{"compound": "Ta2NiS4", "space_group": "P-3m1", "system": "sheet, 1 layer", "method": "v2-sregTM", "work function φ [eV]": 5.8}
{"compound": "Hf₂IrAl₃", "space_group": "R3̄m", "method": "HSE06", "N(E) within ~0.4 eV of EF [states/eV per atom]": 0.438}
{"compound": "B19 WIr(001) surface", "system": "4.8 Å film", "method": "LDA", "N(E) within ~0.2 eV of EF [states/eV per atom]": 0.957}
{"compound": "Sc₅SeS₅(010) surface", "space_group": "P1̄", "system": "10.9 Å film", "method": "r2SCAN", "mean nearest-neighbor separation [angstrom]": 2.511, "film thickness (nucleus to nucleus) [angstrom]": 9.563, "minimum nearest-neighbour distance [angstrom]": 2.420}
{"compound": "CaMgBi₂", "space_group": "P4/nmm", "method": "LDA", "calculated energy band gap [eV]": 0.0}
{"compound": "Mo₂CoNi₂Si₄(101̄0) surface", "space_group": "P3̄m1", "system": "13.0 Å film", "method": "r2SCAN", "N(E) within ~0.2 eV of EF [states/eV per atom]": 0.699}
{"compound": "CuIn₃", "space_group": "P2₁/m", "method": "r2SCAN+D4", "calculated energy band gap [eV]": 0.0}
{"compound": "Cu₄Cd₂Si₂TeSe₇", "space_group": "Cm", "method": "r2SCAN", "enthalpy of mixing ΔH_mix from the Aem2 end members Cu₂CdSiTe₄ and Cu₂CdSiSe₄ [meV/atom]": 5.444}
{"compound": "BaSrPdAl", "space_group": "R3m", "method": "r2SCAN+D3(BJ)", "mean atomic volume [Å3/atom]": 36}
{"compound": "Nb4W3Mo4", "system": "(110) film, about 9 Å thick (on the ordered crystal's own axes), with Ta for the outermost W", "method": "HSEsol", "N(E) within ~0.2 eV of EF [states/eV per atom]": 0.610}
{"compound": "IrSn₄", "space_group": "P4/nbm", "method": "r2SCAN", "N(E) within ~0.2 eV of EF [states/eV per atom]": 0.284}
{"compound": "Ti₃Al₇", "space_group": "P1̄", "system": "In incorporated on the Al sublattice (In_Al) (site 3 of 4), 1 in 21", "method": "r2SCAN", "cell length a [angstrom]": 3.912, "cell parameter along the b axis [angstrom]": 5.666, "c-axis lattice parameter [angstrom]": 7.527, "average nearest-neighbor distance at the 12-coordinate dopant site [angstrom]": 2.871, "relative change in volume per atom [%]": 1.431}
{"compound": "SrCaGa2", "space_group": "Amm2", "system": "(010) surface, 8.2 Å film", "method": "r2SCAN", "work function φ [eV]": 2.7}
{"compound": "Sc₂IrNi₃", "space_group": "R3̄m", "system": "Mn incorporated on the Sc sublattice (Mn_Sc), 1 in 8", "method": "r2SCAN", "remark": "doubtful: it includes the strain energy of another functional's geometry", "ΔE_sub [eV]": 1.0}
{"compound": "CdI2-type CaI₂", "system": "nanosheet, 2 layers", "method": "HSE06+D3", "calculated Eg^dir [eV]": 5.469}
{"compound": "Sc₅Si₃", "space_group": "P6₃/mcm", "system": "Gd incorporated on the Sc sublattice (Gd_Sc) (8-fold site), 1 in 20", "method": "r2SCAN", "ΔE_sub [eV]": 0.7}
{"compound": "FePdNi₆", "space_group": "P6̄m2", "system": "neutral Fe antisite on the Ni site (Fe_Ni) (site 1 of 2), 24-atom cell, from the pure elements", "method": "BEEF-vdW", "remark": "doubtful: it includes the strain energy of another functional's geometry", "E_f [eV]": -0.1}
{"compound": "ZrRh₈Sb₂(001) surface", "space_group": "Immm", "system": "12.1 Å film", "method": "HSE06", "N(E) within ~0.2 eV of EF [states/eV per atom]": 0.676}
{"compound": "CaZnAl", "system": "(100) film, about 9 Å thick (on the ordered crystal's own axes)", "method": "PBEsol", "cell length a [angstrom]": 7.198, "cell parameter along the b axis [angstrom]": 7.767, "mean nearest-neighbor separation [angstrom]": 2.781, "out-of-plane distance between the outermost atoms [angstrom]": 7.089}
{"compound": "MgLu₂TiO₆(010) surface", "space_group": "P2₁/c", "system": "11.1 Å film", "method": "SOGGA", "ionization potential (IP) [eV]": 6.0}
{"compound": "SrMg₅Zn₂", "space_group": "Immm", "system": "neutral Mg monovacancy (V_Mg) (9-fold site), 24-atom cell, from the pure elements", "method": "HSE06", "remark": "doubtful: it includes the strain energy of another functional's geometry", "E_f [eV]": 1.1}
{"compound": "Ag₂GeSTe₂", "space_group": "Cmc2₁", "method": "r2SCAN", "remark": "doubtful: the gap is so narrow that the bands may be inverted", "electron band mass [m_e]": 0.09}
{"compound": "MnIr3", "space_group": "P-6m2", "system": "(11-20) surface, 5.4 Å film", "method": "r2SCAN", "calculated energy band gap [eV]": 0.0}
{"compound": "TaW3S2Se6", "space_group": "P3m1", "system": "Bi substituting for S (site 2 of 2), 1 in 6", "method": "HSE06+D3(BJ)", "N(E) within ~0.4 eV of EF [states/eV per atom]": 0.259}
{"compound": "ZrCrGe", "space_group": "P31m", "system": "neutral Zr monovacancy (V_Zr), 27-atom cell, from the pure elements", "method": "SOGGA", "remark": "doubtful: it includes the strain energy of another functional's geometry", "E_f [eV]": 4.7}
{"compound": "TiNiAg", "space_group": "I4mm", "method": "PBEsol", "softest optical mode frequency at q = 0 (negative if unstable) [cm^-1]": 164.4}
{"compound": "GeAs2Te4", "space_group": "R-3m", "system": "I substituting for Te (6-fold site), 1 in 16", "method": "MACE-MPA-0 (machine-learned potential)", "remark": "doubtful: it includes the strain energy of another functional's geometry", "ΔE_sub [eV]": 0.0}
{"compound": "Ni₂CuBi₄", "space_group": "P2₁/m", "system": "Ag incorporated on the Cu sublattice (Ag_Cu), 1 in 4", "method": "optPBE-vdW", "N(E) within ~0.4 eV of EF [states/eV per atom]": 0.404}
{"compound": "CsBr₂(110) surface", "space_group": "I4/mmm", "system": "6.9 Å film", "method": "WC", "ionization potential (IP) [eV]": 5.4}
{"compound": "Zr6CoAs2", "space_group": "P31m", "system": "neutral Zr vacancy (13-fold site), 27-atom cell, from the pure elements", "method": "HSE06", "remark": "doubtful: it includes the strain energy of another functional's geometry", "E_f [eV]": 3.3}
{"compound": "PH₄I", "space_group": "P4/nmm", "system": "nanosheet, 2 layers", "method": "HSE06+D3", "out-of-plane distance between the outermost atoms [angstrom]": 9.222, "mean interlayer spacing ⟨d⟩ [angstrom]": 4.556}
{"compound": "NaGaO₂", "space_group": "Pna2₁", "method": "HSE06", "mean atomic volume [Å3/atom]": 13, "experiment": "volume 13.12 Å³/atom (diffraction)"}